Computed values

Calculations on CsNaZrF6 (#216) with DD-r2SCANH with spin-orbit coupling yield a computed energy band gap of 13.08 eV.

Calculations on ZnPdPt2O6 (#65) with DFT-r2SCAN yield a computed min. direct gap of 1.02 eV.

Calculations on tetragonal BaNi2As2 (#139) with r2SCAN, from the Fermi surface yield a mean plasma frequency of 4.55 eV. In experiments on it, the plasma energy is 4.67 eV (single crystal, in the basal plane, 300 K, reflectance).

With r2SCAN+rVV10, we obtain for BeWN2 (R3m) a ΔEf of -0.97 eV atom⁻¹.

With DFT-r2SCAN, we obtain for TiAu4 (#87) a density of 16.37 g/cm3 and a density of states at the Fermi level of 0.45 per eV per atom.

With r2SCAN with independent particles and HSE06's gap, at 589 nm, we obtain for SnNb2O6 (#146) an optical birefringence at λ = 589 nm (provided ħω is below the direct bandgap) of 0.055 and a refractive index n at 589 nm (below the direct band gap) of 2.38.

Calculations on Y3Cu2AuIn3 (#189) with DFT-r2SCAN yield a magnetic moment per atom of 0.00 μ_B/atom.

Calculations on SrCoSi3 (#107) with DFT-r2SCAN yield a computed energy band gap of 0.00 eV.